- Sc₆Ru₃Rh₂ in Immm, #71: PBEsol+DMFT computed electronic band gap 0.00 eV
- RhPd₈ in I4/mmm, #139: GFN1-xTB (tight binding) lowest zone-centre optic mode frequency (negative when imaginary) 93.74 cm-1
- SrPt2PbGe in P4/nmm: HLE17 mean density of states in a window of roughly ±0.2 eV centred on E_F 0.467 states/eV per atom
- Ti₂AlC in R3m, #160: N12 computed electronic band gap 0.00 eV [measured: Ti2AlC (MAX phase): band gap = 0 eV (metallic, no gap)]
- CB₄Cl₆O in R3m, #160, +3% shear deformation between [0001] and [112̄0]: PBEsol+D3(BJ) (remark: doubtful: the result may have an error that comes from the set-up or the analysis) electron effective mass 3.04 mₑ
- Bi₈Te₃ in R3̄m, #166: DFT-HSE06 (remark: doubtful: it includes the strain energy of another functional's geometry) E_form -0.12 eV/atom
- Zr₂IrRu₃ in R3̄m, #166, +1.5% (0001) biaxial strain: optB88-vdW computed electronic band gap 0.00 eV
- KTlCa₂Br₆ in R3, #146: DFT-r2SCAN cell volume per atom 35.1 Å³ per atom
- MnPd₂ in Cmcm, #63: DFT-r2SCAN (remark: not the ground state) computed electronic band gap 0.00 eV
- W₅Mo₇ in P2/m, #10, -1% (001) biaxial strain: DFT-PBEsol cell volume per atom 15.3 Å³ per atom
- Ti₃Al₇ in C2/m, #12, under biaxial strain of -3.6% in the (001) plane, other dimensions fixed: DFT-PBEsol computed electronic band gap 0.00 eV
- Zr4TaN4 in I4/m, +3% biaxial strain in the (001) plane: DFT-r2SCAN mean density of states in a window of roughly ±0.2 eV centred on E_F 0.346 states/eV per atom, strain energy 38.19 meV/atom, half-trace of the in-plane stress tensor (compression negative) 14.70 GPa
- delafossite AgScO₂ in R3̄m, #166: CAM-B3LYP computed electronic band gap 6.80 eV [measured: optical gap = 3.8 eV (powder, diffuse reflectance)]
- anti-CdI2-type ditantalum carbide, -1.5% (101̄0) biaxial strain: SCAN mean density of states in a window of roughly ±0.2 eV centred on E_F 0.234 states/eV per atom
- alpha-silver gallate: DFT-HSE06 electron effective mass 0.35 mₑ
- LaLi₅ in F4̄3m, #216: PET-OMAD-S (machine-learned potential) lowest zone-centre optic mode frequency (negative when imaginary) 111.9 cm-1